Simulation summary

formula  space group  system  measured  method  remark  result
LaTi2AlO6  Pmn21  -  -  DFT-PBEsol  -  ΔH_f -3.01 eV/atom
ordered Hf0.25Zr0.75O2  P-4m2  -  -  DFT-r2SCAN  doubtful  hole conductivity effective mass (directional harmonic mean) 1.567 mₑ
3R-WS2  R3m  -  volume = 17.74 Å³/atom (diffraction)  GFN1-xTB (tight binding)  -  mean atomic volume 16.9 Å^3/atom
CsRbBi2F8  P2/m  biaxial ε_∥ = +0.5%, (010) plane  -  DFT-PBEsol  -  a-axis lattice constant 7.280 Å; lattice constant b 4.156 Å; lattice parameter c 7.915 Å; mass per unit volume 5.745 g/cm³; mean nearest-neighbor separation 2.406 Å; shortest F nearest-neighbour distance 2.234 Å
3C-GaP  -  uniaxially strained by +2% along [110]  -  DFT (LDA)  -  softest optical mode frequency at q = 0 (negative if unstable) 359.9 1/cm
Al3InP4  Amm2  +2.25% uniaxial strain along [100], other dimensions held  -  AM05  -  computed smallest valence-to-conduction band gap at the same k-point 1.498 eV
Pt3NiGe2Si2  Pm  uniaxially strained by -1.2% along [001]  -  PET-OMat-S (machine-learned potential)  -  strain energy per atom 0.810 meV per atom; tension-positive uniaxial stress -1.479 GPa
Au3Sn2Cu2Al2  P3m1  -  -  DFT-PBEsol  -  ΔH_f -0.14 eV/atom
fluorite-type ScH2  -  biaxial ε_∥ = +2%, (001) plane  unstrained ScH2 (Fm-3m): volume = 9.12 Å³/atom (diffraction)  PET-OMAD-S (machine-learned potential)  -  mean atomic volume 9.0 Å^3/atom
Mn2NBr  R-3m  -  -  DFT-PBEsol  not the ground state  net magnetic moment μ 1.35 Bohr magnetons per atom
KLaTi2O6  Amm2  shear strain of +2.4% between the [001] and [100] directions  -  r2SCAN+rVV10  -  computed smallest valence-to-conduction band gap at the same k-point 2.923 eV
FeCoNi  P3m1  biaxial ε_∥ = +0.5%, (0001) plane  -  DFT (LDA)  -  DOS near E_F (about ±0.2 eV) 1.298 states/eV per atom; average Fermi velocity 2.333 10⁵ m/s; near-E_F spin polarization -67.78 %; maximum local spin moment 2.469 μB